First-principles data

## B20 CoSi, Bi in dilute solid solution
DFT (LDA) results
heat of solution of Bi: 3.52 eV
heat of solution of Bi at saturation: 3.52 eV
change of volume by one atom of Bi: 13.2 Å³

## tetragonal K3Nb(O2)4 (space group I-42m)
hybrid DFT (HSE06) results
calculated least direct gap: 4.78 eV
calculated band gap with spin-orbit coupling: 4.64 eV
density: 3.01 g/cm³
energy above competing phases: 98 meV/atom

## rock-salt GaTe(100) (space group Fm-3m)
r²SCAN+rVV10 results
surface energy: 0.4 J/m2

## tetragonal ErHg2Pb (space group P4/mmm)
r²SCAN+rVV10 results
volume: 24 Å³/atom

## antiperovskite Co3GaN
DFT (r2SCAN) results
largest atomic moment: 1.05 μB
magnetisation: 0.73 T
size of the spin polarisation at Fermi level: 48 %
lead of parallel spins over the best other order: 82 meV per magnetic atom

## HgZn15O16 (space group Cm)
B3LYP results
calculated band gap: 2.4 eV

## hexagonal Hf4Zr6Ga3Sb3 (space group P-62m)
DFT (PBEsol) results
net moment: 0.0 μB/atom

## orthorhombic Na2BaSi4 (space group Ima2)
DFT (r2SCAN) results
volume: 26 Å³/atom
experimental value: volume = 26.21 Å³/atom (296 K, diffraction)

## monoclinic KWBr6 (space group Cm)
DFT (r2SCAN) results
volume: 35 Å³/atom

## rhombohedral SrSn2As2 (space group R-3m)
r²SCAN+rVV10 results
energy of formation: -0.7 eV/atom

## orthorhombic Cr5Si(001) (space group Cmmm)
DFT (r2SCAN) results
adsorption energy of F by r2SCAN: -1.784 eV

## cubic Hf7Se (space group Fm-3m)
DFT (r2SCAN) results
share of the equilibrium shape on {100}: 15.5 %

## triclinic Sc17IrMo3O36 (space group P1)
DFT (r2SCAN) results
net moment: 0.0 μB/atom

## rhombohedral CuGeSbSe (space group R3m)
DFT (r2SCAN) results
density: 5.72 g/cm³
energy above competing phases: 28 meV/atom
cohesive energy: 3.34 eV/atom
states at Fermi level: 0.09 per eV per atom

## orthorhombic ZrTa2N4 (space group Cmcm), neutral vacant nitrogen site
DFT (r2SCAN) results
change of the net moment by a vacancy: 0.00 μB

## orthorhombic Cd4TeSe3 (space group Pmm2)
the study of doping limits (r²SCAN+rVV10, against HSE06's band edges) results
n-type doping limit below the conduction-band bottom: -0.74 eV
p-type doping limit above the valence-band top: -0.19 eV
higher doping limit: -0.19 eV